- Nb2Ti2CN2 (Imm2): SG4 atomic volume 11 Å^3/atom
- molybdenum disilicide (Cmcm): r2SCAN-L atomic volume 14 Å^3/atom; vs measured: MoSi2 (I4/mmm): volume = 13.42 Å³/atom (diffraction)
- O6ScY3 (R-3), under uniaxial strain of -2% in the [11-20] direction: HSE06 calculated VBM–CBM gap 6.2 eV
- AgSc2Sn (Fm-3m), at the lattice parameters of Y2AgSn: PBEsol calculated VBM–CBM gap 0.0 eV
- SrCa3Cd2O6 (C2): r2SCAN (remark: doubtful) mh* (harmonic average over directions) 1.651 m_e
- GaAl2N3 (I4/mmm), -1.6% biaxial strain in the (001) plane: PBEsol softest optical mode frequency at q = 0 (negative if unstable) 207.2 cm⁻¹, lattice thermal conductivity (κxx + κyy + κzz)/3 at room temperature 31.24 W/(m·K), phonon thermal conductivity perpendicular to the c-axis at room temperature 35.94 W/(m·K), lattice thermal conductivity (κxx + κyy + κzz)/3 at room temperature with one isotope per element 31.53 W/(m·K)
- Nb4Pt (C2/m): PBEsol bulk modulus 208 GPa
- Ag2CdS4Sn (I-42m), at the lattice parameters of Ag2ZnSnS4: MS0 calculated minimum direct band gap 0.635 eV
- Sc3Ni2Zn (P4/mmm), +1.2% biaxial strain in the (100) plane: r2SCAN-L atomic volume 17 Å^3/atom
- AgSScSe (Cm), -2% biaxial strain parallel to (010): MACE-MPA-0 (machine-learned potential) softest optical mode frequency at q = 0 (negative if unstable) 59.15 cm⁻¹
- LuRbSe2 (R-3m): LDA formation energy -1.7 eV per atom
- ordered KGa0.5Al0.5O2 (I-4): r2SCAN softest optical mode frequency at q = 0 (negative if unstable) 102.9 cm⁻¹
- HfN4NbZr2 (Pmmm): SevenNet-l3i5 (machine-learned potential) formation energy -1.6 eV per atom
- K2LiIrCl6 (I4/m), on the lattice of Rb2LiIrCl6: HSE06 calculated VBM–CBM gap 3.1 eV
- ordered In0.2Ga0.8P0.4Sb0.6 (R3m), external pressure of 4 GPa: PBEsol (remark: without LO-TO splitting) highest optical phonon frequency at Γ 370 cm⁻¹
- SrPtGe3 (I4mm), at 5 GPa: HSE12 atomic volume 19 Å^3/atom
- 3R-silver indium oxide: M08-SO calculated minimum direct band gap 5.417 eV; vs measured: smallest direct gap = 3.0 eV (3-layer polytype, powder, diffuse reflectance)
- AlGaN3Sc (Imm2), -1% biaxial strain parallel to (001): MACE-MPA-0 (machine-learned potential) strain energy 2.979 meV per atom, mean in-plane stress (negative in compression) -4.844 GPa
- AgLiO4S (I-4): LDA (remark: doubtful) mh* (harmonic average over directions) 8.222 m_e
- BrCl5Na2Th (Cm): HSE06+D3(BJ) bulk modulus 14 GPa
- tin disulfide (Pnnm), at the lattice parameters of PbS2: r2SCAN mean NN distance 2.382 Å, average of the 6 shortest interatomic distances from the Sn site 2.985 Å
- ordered Sc2In0.5Ga0.5N (P-6m2): PET-OMat-S (machine-learned potential) bulk modulus 94 GPa
- Bi3AsSe6 (R3m), +1% biaxial strain in the (0001) plane: rVV10 atomic volume 29 Å^3/atom
- HgNa2Se2 (I4/mmm), +0.8% biaxial strain parallel to (001): GW (G0W0@r2SCAN) calculated VBM–CBM gap 2.8 eV